Ca3SiS (space group P3m1, no. 156) | PET-OMat-S (machine-learned potential) | volume 29 A^3/atom
hercynite (iron(II) aluminate), uniaxially strained by +1% along [110] | MACE-MPA-0 (machine-learned potential) | volume 10 A^3/atom; vs lab value: unstrained FeAl2O4 (Fd-3m): volume = 9.69 Å³/atom (diffraction)
LaYC2I2 (space group Cm, no. 8), (001) biaxial strain, ε = +3.6% | vdW-DF-cx | volume 27 A^3/atom
NaZnHBr2 (space group Pmmm, no. 47), at p = 5 GPa | DFT (PBEsol) | volume 18 A^3/atom
AgInSTe (space group C2, no. 5), C2-type ordering | DFT (PBE) | volume 30 A^3/atom
Rb2NiV2O7 (space group P2_12_12, no. 18) | PBE+U | volume 19 A^3/atom
K2TaNbO6 (space group Fm-3m, no. 225) | MACE-MPA-0 (machine-learned potential) | volume 13 A^3/atom
Ni2InSb (space group Fm-3m, no. 225) | MACE-MPA-0 (machine-learned potential) | volume 16 A^3/atom
GeSi7C8 (space group Pm, no. 6) | PET-OMAD-S (machine-learned potential) | volume 11 A^3/atom
In2Ga2AlAs5 (space group F222), Imm2 order with 0% unlike pairs | GFN1-xTB (tight binding) | volume 24 A^3/atom
KNaI2 (space group R-3m, no. 166) | PET-MAD-S 1.6 (machine-learned potential) | volume 38 A^3/atom
NaFeNb2O6 (space group P4/mmm, no. 123), at p = 10 GPa | PET-OMat-S (machine-learned potential) | volume 12 A^3/atom